{"formula": "(111)-oriented cubic In9 O8 surface", "sg": "Fm-3m, cubic", "xc": "r²SCAN", "vacuum work function [eV]": 4.0}
{"formula": "orthorhombic Cu3 P1 S2 Se2", "sg": "Pmn21, orthorhombic", "xc": "r²SCAN+rVV10", "magnetic moment per atom [μB per atom]": 0.0}
{"formula": "La3Si6N11", "sg": "P4bm", "xc": "r²SCAN, Reuss's bound at 300 K", "bulk modulus in the Reuss approximation at T = 300 K from the r2SCAN meta-GGA [GPa]": 158.4}
{"formula": "monoclinic Cu5 Ge2 Mg1 O8", "sg": "C2/m, monoclinic", "xc": "HSE06", "calculated electronic band gap [eV]": 2.2}
{"formula": "Mn4Al3Si5", "sg": "P4mm", "xc": "r²SCAN", "V/N [Å3/atom]": 12}
{"formula": "La4ON2", "sg": "R-3m", "xc": "r²SCAN, from the optical spectrum", "plasma frequency ωp of the free electrons [eV]": 3.29}
{"formula": "Cu3ZnRe6AsTe3S7", "sg": "R3c", "xc": "r²SCAN", "shear modulus [GPa]": 21, "elastic modulus [GPa]": 55}
{"formula": "tetragonal SnSe2 (tin diselenide)", "sg": "I-42d, tetragonal", "xc": "r²SCANh", "V/N [Å3/atom]": 32, "experiment": "SnSe2 (P-3m1): volume = 25.73 Å³/atom (diffraction)"}
{"formula": "Hf4ZrAl3C7", "sg": "P3m1", "xc": "r²SCAN", "E_form [eV atom⁻¹]": -0.8}
{"formula": "orthorhombic Al1 Ga4 In1 Ru2", "sg": "Pnnm, orthorhombic", "case": "temperature: 600, bands: hse06, carriers: holes, doping: 19", "xc": "AMSET without the carriers' screening of phonons (r²SCAN's bands fitted to HSE06's, with spin-orbit coupling)", "Seebeck coefficient calculated with AMSET at 600 K and a hole concentration of 10¹⁹ cm⁻³ [μV/K]": 279, "AMSET-calculated p-type power factor maximized over carrier concentration at 600 K [μW/(cm K²)]": 16.9, "p-type PF_max (AMSET, best axis, 600 K) [μW/(cm K²)]": 21.9, "ratio of the maximum p-type power factor along the best axis to the worst-axis power factor at the same carrier concentration (AMSET, 600 K)": 3.0, "peak p-type ZT at 600 K with an assumed lattice thermal conductivity": 0.65}
{"formula": "monoclinic Au1 Bi1 O2", "sg": "P21/m, monoclinic", "xc": "r²SCAN", "volumetric mass density [g cm⁻³]": 10.37, "atomization energy per atom [eV atom⁻¹]": 3.66}
{"formula": "tetragonal Ag1 Al1 Be2 Te4", "sg": "I-4, tetragonal", "xc": "r²SCAN+rVV10", "volumetric mass density [g cm⁻³]": 5.30, "decomposition energy (negative if stable) [meV per atom]": 30, "atomization energy per atom [eV atom⁻¹]": 3.49}
{"formula": "wolframite-type indium tantalate", "xc": "HSE06", "calculated min. direct gap [eV]": 5.53, "volumetric mass density [g cm⁻³]": 8.25, "decomposition energy (negative if stable) [meV per atom]": -54}
{"formula": "(0001)-oriented trigonal Pt2 Re1 surface", "sg": "P-3m1, trigonal", "xc": "LDA", "vacuum work function [eV]": 5.4}
{"formula": "monoclinic Cd3 Cs2 Te4", "sg": "P2/c, monoclinic", "xc": "Boltzmann equation in r²SCAN+rVV10", "off-diagonal share of the phonon thermal conductivity at 300 K (r2SCAN including dispersion interactions) [%]": 20, "anisotropy factor κ_lat(max)/κ_lat(min) at T = 300 K from the BTE with the r2SCAN meta-GGA": 1.40, "lowest principal lattice thermal conductivity at 300 K from the phonon Boltzmann equation with r2SCAN force constants [W/m·K]": 0.43, "mean phonon Γ/ω (r2SCAN+vdW, 300 K) [%]": 3.7, "isotropic average of the lattice thermal conductivity tensor at 300 K (Boltzmann transport, r2SCAN meta-GGA) [W/m·K]": 0.51}
{"formula": "trigonal Au2 Ba1 Bi1 Te2", "sg": "P-3m1, trigonal", "xc": "optB86b-vdW", "magnetic moment per atom [μB per atom]": 0.0}
{"formula": "(100)-oriented cubic P1 S3 Sc3 surface", "sg": "Pm-3m, cubic", "xc": "r²SCAN+rVV10", "surface energy [J/m2]": 0.8}
{"formula": "cubic Al1 Ga1 Ir2", "sg": "Fm-3m, cubic", "xc": "r²SCAN+rVV10, with independent particles", "imaginary part of the film's refractive index at 193 nm": 1.28, "Re(ñ) of the film at 193 nm": 2.55, "thickness for OD 3 at 193 nm [nm]": 81}
{"formula": "orthorhombic O6 Rh2 W1", "sg": "Pbcn, orthorhombic", "xc": "r²SCAN+U", "lattice thermal conductivity along the a axis at 300 K from the Boltzmann transport equation with r2SCAN+U [W/m·K]": 23.69, "r2SCAN+U phonon thermal conductivity in the b direction at 300 K from the Boltzmann transport equation [W/m·K]": 14.83, "κL along c at 300 K (r2SCAN+U, phonon BTE) [W/m·K]": 19.87, "lattice thermal conductivity along the most conductive direction at 300 K (BTE, r2SCAN+U) [W/m·K]": 23.69, "phonon mean free path at 50% cumulative lattice thermal conductivity at 300 K (BTE, r2SCAN+U) [nm]": 123.6, "average κL at 300 K without isotope scattering (r2SCAN+U, phonon BTE) [W/m·K]": 19.68}
{"formula": "trigonal Ga1 In2 S3 Si1", "sg": "P-3m1, trigonal", "xc": "an optimally tuned hybrid with spin-orbit coupling", "calculated electronic band gap [eV]": 1.8}
{"formula": "LiInSi", "sg": "P63mc", "xc": "r²SCAN+rVV10", "E_form [eV atom⁻¹]": -0.2}
{"formula": "cubic Ba3 Hg2 K1 O12 Sb2", "sg": "Pn-3m, cubic", "xc": "r²SCAN+rVV10", "intraband plasma frequency for a-axis polarisation [eV]": 2.68, "ωp,b [eV]": 2.68, "plasma energy along the c direction [eV]": 2.68, "ωp (maximum over directions) [eV]": 2.68}
{"formula": "(001)-oriented triclinic Ca6 N14 Ta7 surface", "sg": "P-1, triclinic", "xc": "r²SCAN", "surface energy [J/m2]": 1.4}
{"formula": "orthorhombic Au2 Ba1 Si1 Te4", "sg": "I222, orthorhombic", "xc": "G0W0 from r²SCAN (with r²SCAN's spin-orbit coupling added)", "calculated lowest direct G₀W₀ quasiparticle gap including SOC [eV]": 0.89, "lowest direct bandgap relative to the fundamental bandgap (one-shot GW with spin-orbit interaction) [eV]": 0.00}
{"formula": "rhombohedral Bi2 K1 Te3 Y4", "sg": "R-3m, rhombohedral", "case": "spin-orbit: if heavy", "xc": "Ziman's formula (on r²SCAN's electron-phonon coupling, with PBEsol's spin-orbit correction)", "phonon-limited TCR at 300 K (r2SCAN, including any SOC correction) [% per K]": 0.348}
{"formula": "hexagonal ZrN (zirconium nitride)", "sg": "P63/mmc, hexagonal", "case": "spin-orbit: if heavy", "xc": "r²SCAN", "lowest principal value of ρe-ph at 300 K from r2SCAN with any correction for spin-orbit interaction [μΩ·cm]": 18.29, "ρ_max/ρ_min over directions (r2SCAN, SOC-corrected where applicable)": 2.64, "phonon contribution to the electrical resistivity at 77 K (Ziman formula) [μΩ·cm]": 2.13, "phonon-limited TCR at 300 K (r2SCAN, including any SOC correction) [% per K]": 0.458, "Drude momentum relaxation time of electrons at 300 K in r2SCAN, with any spin-orbit coupling correction included [fs]": 29.0, "ħω_p (r2SCAN, incl. any SOC correction) [eV]": 2.32}
{"formula": "monoclinic InSe (indium monoselenide)", "sg": "Cc, monoclinic", "xc": "r²SCAN", "E_form [eV atom⁻¹]": -0.6, "experiment": "InSe (phase not stated): formation enthalpy = -28.2 kcal/mol, or -0.611 eV/atom (298 K, combustion calorimetry)"}
{"formula": "cubic N1 Pd2 Zr4", "sg": "Fd-3m, cubic", "xc": "r²SCAN", "shear modulus [GPa]": 62, "elastic modulus [GPa]": 165}
{"formula": "trigonal Ga1 Se1 Sn1", "sg": "P-3m1, trigonal", "xc": "rev-vdW-DF2", "volumetric mass density [g cm⁻³]": 5.59, "decomposition energy (negative if stable) [meV per atom]": 110, "density of states at the Fermi energy [per eV per atom]": 0.32}
{"formula": "cubic Ni2 O7 Y2", "sg": "Fd-3m, cubic", "xc": "HSEsol", "magnetic moment per atom [μB per atom]": 0.0}
{"formula": "RbMnHfF7", "sg": "Cmcm", "xc": "r²SCAN+U", "shear modulus [GPa]": 30, "elastic modulus [GPa]": 78}
{"formula": "hexagonal Be2 Hf1", "sg": "P6/mmm, hexagonal", "xc": "r²SCAN", "E_form [eV atom⁻¹]": -0.2}